Computed values

Cu2Au4AlSn in R-3m was studied in r2SCAN, where its ΔH_f equals -0.1 eV per atom.
Ba2Ir2Sn in C2/c was studied in r2SCAN, where its ΔH_f equals -0.5 eV per atom.
Within r2SCAN, Ca3Zn6Sn5 in Pmmn is found to have a ΔH_f of -0.3 eV per atom.
Within r2SCAN+rVV10, SrSn5Te6 in C2/m is found to have a ΔH_f of -0.5 eV per atom.
Y3CoAg2 in Cmmm was studied in r2SCAN, where its ΔH_f equals -0.2 eV per atom.
Within r2SCAN, NbVIr2 in P4/mmm is found to have a ΔH_f of -0.6 eV per atom.
Within r2SCAN, YPtSi2 in Cmcm is found to have a ΔH_f of -1.0 eV per atom.
SrPdAl5 in P4/mmm was studied in r2SCAN, where its ΔH_f equals -0.3 eV per atom.
Within r2SCAN, Pt3P2 in C2/c is found to have a ΔH_f of -0.5 eV per atom.
BaLaNiO4 in I4mm was studied in r2SCAN+U, where its ΔH_f equals -2.6 eV per atom.
SrNiPuS3 in Cmcm was studied in r2SCAN, where its ΔH_f equals -1.8 eV per atom.
C12H16Cu3N16O2 in C2/m was studied in r2SCAN+rVV10, where its ΔH_f equals 0.0 eV per atom.
Within r2SCAN, Y4RuBi in C2/c is found to have a ΔH_f of -0.5 eV per atom.
CaYF5 in C2/c was studied in r2SCAN, where its ΔH_f equals -4.3 eV per atom.
Ag6Zn3Al2 in R-3m was studied in r2SCAN, where its ΔH_f equals 0.0 eV per atom.
Within r2SCAN, NaLiCu2O4 in Cm is found to have a ΔH_f of -1.2 eV per atom.
Within r2SCAN+rVV10, CsFeP2S7 in C2 is found to have a ΔH_f of -0.6 eV per atom.
Within r2SCAN, La2ZnScS5 in Cmc21 is found to have a ΔH_f of -2.1 eV per atom.
Within r2SCAN, K4AgZn3F12 in Im-3m is found to have a ΔH_f of -2.6 eV per atom.
Within r2SCAN, HfCuAu2 in Pmmn is found to have a ΔH_f of -0.4 eV per atom.
Within r2SCAN+rVV10, CsNaMg2P2 in P4mm is found to have a ΔH_f of -0.7 eV per atom.
Sr2CaAg2 in P4/mbm was studied in r2SCAN, where its ΔH_f equals -0.2 eV per atom.
Ti2Ni2GaBi in I-42d was studied in r2SCAN, where its ΔH_f equals -0.5 eV per atom.
BaSrPd2In2 in P-3m1 was studied in r2SCAN, where its ΔH_f equals -0.6 eV per atom.
SrMg3Br8 in R-3m was studied in r2SCAN+rVV10, where its ΔH_f equals -1.8 eV per atom.
MnTi3Sb2(PO4)6 in P1 was studied in r2SCAN+U, where its ΔH_f equals -2.5 eV per atom.
HfCoNiCu in Pmmm was studied in r2SCAN, where its ΔH_f equals -0.2 eV per atom.
Within r2SCAN+rVV10, Ta4Pd3S16 in C2/m is found to have a ΔH_f of -0.8 eV per atom.
Within r2SCAN, SrPdZn2Sn in Imm2 is found to have a ΔH_f of -0.5 eV per atom.
LaYAg2Bi4 in P4mm was studied in r2SCAN+rVV10, where its ΔH_f equals -0.6 eV per atom.
SrPt2InGe in P21/m was studied in r2SCAN, where its ΔH_f equals -0.9 eV per atom.
Within r2SCAN+rVV10, K3As in P63/mmc is found to have a ΔH_f of -0.5 eV per atom. As measured, K3As (P63/mmc) has a formation enthalpy of -190 kJ/mol, or -0.48 eV/atom (298 K, thermochemical tables).